Within PBE, NaAlO₂ (space group R3m) (at 4.5 GPa) is found to have a cell length a of 2.878 Å, a unit-cell edge length c of 17.24 Å, a crystal density of 3.302 g/cm3, a mean nearest-neighbour (NN) spacing of 1.983 Å and an average distance from the Na site to its first coordination shell of 2.139 Å. In experiments on NaAlO2 (β, Pna21) at ambient pressure, the density is 2.693 g/cm³. Within PBEsol, PtSn₄ (space group Ccce) (+1.5% biaxial strain in the (001) plane) is found to have a mean atomic volume of 23.8 Å^3/atom. In experiments on unstrained PtSn4 (Ccce), the volume is 23.39 Å³/atom (diffraction). Within LDA, an atomically thin sheet of BiSbS₃ is found to have a heat of formation of -0.35 eV per atom. fluorite-type PtSn₂ was studied in PBE, where its heat of formation equals -0.37 eV per atom. Within optB88-vdW, Cs-I is found to have a mean atomic volume of 79.7 Å^3/atom. When it is measured, the volume is 110.45 Å³/atom (5 K, diffraction). Ge₃STe₂ (space group P3̄m1) was studied in PET-OMAD-S (machine-learned potential), where its bulk modulus K equals 57 GPa. Within PBE, L10 ZnPd is found to have a mean atomic volume of 14.4 Å^3/atom. As measured, it has a volume of 14.06 Å³/atom (diffraction). Y₃Al₂BN₆ (space group P3m1) was studied in PBE, where its calculated Eg (direct) equals 1.893 eV.